Calculated properties

Experiment gives Fe3Ga (Pm-3m) a volume of 12.45 Å³/atom (diffraction).
Q: What does MS2 give for D03 Fe3Ga?
A: The V/N is 11.6 Å³ per atom.

As measured, Tm (P63/mmc) has a volume of 30.10 Å³/atom (diffraction).
Q: What does r2SCANh give for hcp Tm [P63/mmc]?
A: The V/N is 30.8 Å³ per atom.

In experiments on CdCO3 (R-3c), the volume is 11.39 Å³/atom (diffraction).
Q: What does LAK give for otavite (CdCO3) [R-3c]?
A: The V/N is 11.8 Å³ per atom.

Task: estimate the r2SCAN+rVV10 result for bismuth telluride iodide [P3m1, #156].
Answer: V/N 38.4 Å³ per atom

In the lab, K3Mo10O30 (C2/m) shows a volume of 14.08 Å³/atom (diffraction).
Task: estimate the r2SCANh result for blue bronze K3Mo10O30.
Answer: V/N 14.1 Å³ per atom

When PbCrO4 (P21/c) is measured, the volume is 14.67 Å³/atom (diffraction).
Task: estimate the LDA result for PbCrO4 [P21/c].
Answer: V/N 13.7 Å³ per atom

When Cs2CrO4 (Pnma) is measured, the volume is 20.71 Å³/atom (diffraction).
Q: What does PBE0 give for caesium chromate [Pnma, #62]?
A: The V/N is 21.9 Å³ per atom.

Experiment gives IrSi (Pnma) a volume of 13.99 Å³/atom (diffraction).
Q: What does optB88-vdW give for MnP-type iridium monosilicide?
A: The V/N is 14.7 Å³ per atom.

In experiments on Ba2B6O9(OH)4 (P21), the volume is 9.86 Å³/atom (296 K, diffraction).
Q: What does vdW-DF-cx give for Ba2B6O9(OH)4 [P21, #4]?
A: The V/N is 9.8 Å³ per atom.

Measurements on Hg7InS6Cl5 (P-1) find a volume of 25.02 Å³/atom (293 K, diffraction).
Task: estimate the GGA-PBE result for Hg7InS6Cl5 [P-1, #2].
Answer: V/N 28.3 Å³ per atom

In the lab, Rb5Li6B11O22 (C2) shows a volume of 12.34 Å³/atom (153 K, diffraction).
Q: What does HSE06 give for Rb5Li6B11O22 [C2, #5]?
A: The V/N is 12.5 Å³ per atom.

As measured, Y3Fe5O12 (Ia-3d) has a volume of 11.79 Å³/atom (diffraction).
Q: What does B3LYP give for yttrium iron garnet (YIG)?
A: The V/N is 12.1 Å³ per atom.

As measured, LiBaB9O15 (R-3c) has a volume of 11.37 Å³/atom (293 K, diffraction).
Q: What does vdW-DF2 give for LiBaB9O15 [R-3c, #167]?
A: The V/N is 12.0 Å³ per atom.

In experiments on Pd2MnSn (Fm-3m), the volume is 16.25 Å³/atom (diffraction).
Q: What does HSE06+D3 give for Pd2MnSn [Fm-3m, #225]?
A: The V/N is 15.8 Å³ per atom.

Q: What does HSE06 give for cubic magnesium germanide?
A: The V/N is 21.6 Å³ per atom.

Task: estimate the B3LYP result for hexagonal Laves phase GdRu2.
Answer: V/N 18.6 Å³ per atom